Computed values

Formula & Symmetry & Case & Method & Remark & Result & experiment \\
\hline
Nb$_4$V$_2$C$_3$ & No. 157 & - & DFT (r2SCAN) & - & lattice parameter a 5.293 Å; c-axis length 4.846 Å; density ρ 7.197 g/cc; average nearest-neighbor distance 2.105 Å & - \\
CaNiCu$_2$ & No. 160 & - & DFT (r2SCAN) & - & frequency of the lowest Γ-point optical mode (negative values denote imaginary frequencies) 91.69 cm^-1 & - \\
HgZn7Se8 & P3m1 & - & r²SCAN+D4 & - & calculated smallest direct gap 0.836 eV & - \\
CdPtNiZn & No. 119 & - & DFT (r2SCAN) & - & enthalpy of formation -0.25 eV per atom & - \\
ScPtZn$_2$ & No. 225 & - & hybrid DFT (HSE06) & - & calculated band-gap energy 0.00 eV & - \\
V$_6$RhNi & No. 200 & - & PET-OMat-S (machine-learned potential) & - & Voigt–Reuss–Hill shear modulus 90.14 GPa; polycrystalline Young's modulus (Hill) 234.3 GPa; elastic modulus C$_{11}$ 365.0 GPa; elastic modulus C$_{12}$ 110.2 GPa; elastic modulus C$_{44}$ 71.30 GPa; ν$_H$ 0.300 & - \\
A15 Cr$_3$Pt & - & at 6 GPa & optB86b-vdW & - & volume per atom 12.2 Å3/atom & Cr3Pt (Pm-3n) at ambient pressure: volume 13.03 Å³/atom (diffraction) \\
PtPbSbO6 & P312 & - & DFT-PBEsol & - & B$_0$ 95 GPa & - \\
B3P2Sb & Imm2 & - & DFT (r2SCAN) & - & B$_0$ 144 GPa & - \\
BaCuBSe3 & C2/m & at 6 GPa & DD-RSH-CAM & - & calculated band-gap energy 1.62 eV & - \\
MgAg$_2$GeTe$_4$ & No. 121 & - & hybrid DFT (HSE06) & - & volume per atom 32.1 Å3/atom & - \\
Cs$_2$AgAuTiS$_4$ & No. 21 & - & DFT-PBEsol & - & calculated smallest direct gap 1.825 eV & - \\
AlBN$_2$ & No. 115 & at 5 GPa & DFT (r2SCAN) & - & lattice parameter a 2.780 Å; c-axis length 8.159 Å; density ρ 3.466 g/cc; average nearest-neighbor distance 1.703 Å; distance from aluminum to the closest atom in its first coordination shell 1.819 Å; longest Al–X distance (X = first-shell neighbor) 1.826 Å & - \\
Ga$_2$GeSe & No. 122 & at 6 GPa & hybrid DFT (HSE06) & - & calculated band-gap energy 1.67 eV & - \\
Ta2Nb2Pt & Cm & +3.6% uniaxial strain along [010] & HISS & - & volume per atom 17.4 Å3/atom & - \\
V$_4$Pd & No. 69 & - & vdW-DF3-opt2 & - & enthalpy of formation -0.09 eV per atom & - \\
YCu$_2$P$_2$ & No. 164 & - & PET-MAD-S 1.6 (machine-learned potential) & - & elastic modulus C$_{44}$ 56.42 GPa; ν$_H$ 0.264; v$_L$ (polycrystal) 5.669 km s⁻¹; aggregate shear-wave velocity V$_S$ 3.211 km s⁻¹; θ$_D$^el 414.5 K & - \\
MgCdZnS$_3$ & No. 156 & -2.4% biaxial strain in the (0001) plane & HSEsol & - & calculated smallest direct gap 2.672 eV & - \\
L12 TaRh$_3$ & - & - & hybrid DFT (HSE06) & - & density of states within about 0.2 eV of the Fermi energy 0.335 states/eV per atom; mean Fermi speed 6.977 10⁵ m/s & - \\
CaGeIn4O8 & R3m & - & DFT (LDA) & - & volume per atom 13.5 Å3/atom & - \\
In$_5$AlP$_4$Sb$_2$ & No. 156 & +1.5% uniaxial strain along [1-100] & DFT (r2SCAN) & without LO-TO splitting & maximum zone-center phonon frequency (no LO-TO splitting) 428 cm^-1 & - \\
MgCdO2 & R-3m & -1% biaxial strain in the (0001) plane & DFT (r2SCAN) & - & lattice parameter a 3.109 Å; c-axis length 15.86 Å; density ρ 6.332 g/cc; average nearest-neighbor distance 2.181 Å; distance from oxygen to the closest atom in its first coordination shell 2.128 Å; longest O–X distance (X = first-shell neighbor) 2.339 Å & - \\
Ta$_4$CuIrAl$_4$ & No. 38 & - & DFT (r2SCAN) & - & calculated band-gap energy 0.00 eV & - \\
Zn$_3$Al & No. 139 & - & DFT (LDA) & - & density of states within about 0.2 eV of the Fermi energy 0.285 states/eV per atom; mean Fermi speed 14.18 10⁵ m/s; polarization-averaged intraband plasma energy 11.61 eV; basal-plane Drude plasma energy ħω_p 11.66 eV; ħω_p,c 11.51 eV; ⟨ρλ⟩ (orientational average) 5.905 10⁻¹⁶ Ω m² & - \\
Y$_6$Zn$_3$AlGa$_2$ & No. 71 & +3.6% uniaxial strain along [001] & hybrid DFT (HSE06) & - & calculated band-gap energy 0.00 eV & - \\
Ti$_4$Ru & No. 87 & - & hybrid DFT (HSE06) & - & density of states within about 0.2 eV of the Fermi energy 0.925 states/eV per atom & - \\
HfZrPtTe$_4$S$_2$ & No. 8 & - & r²SCAN+rVV10 & - & volume per atom 27.5 Å3/atom & - \\
VNi$_2$Si$_2$ & No. 127 & - & PET-OMat-S (machine-learned potential) & without LO-TO splitting & maximum zone-center phonon frequency (no LO-TO splitting) 419 cm^-1 & - \\
NbTa$_2$Ru$_3$ & No. 65 & - & r²SCAN+rVV10 & - & enthalpy of formation -0.24 eV per atom & - \\
Ti$_2$PdIn & No. 123 & - & DFT (r2SCAN) & doubtful: it includes the strain energy of another functional's geometry & enthalpy of formation -0.37 eV per atom & - \\
Co$_2$SbAsTe$_2$ & No. 4 & - & DFT-PBEsol & - & enthalpy of formation -0.26 eV per atom & - \\
Na2PdC2 & P-3m1 & -2.4% uniaxial strain along [0001] & DFT (r2SCAN) & - & volume per atom 17.6 Å3/atom & - \\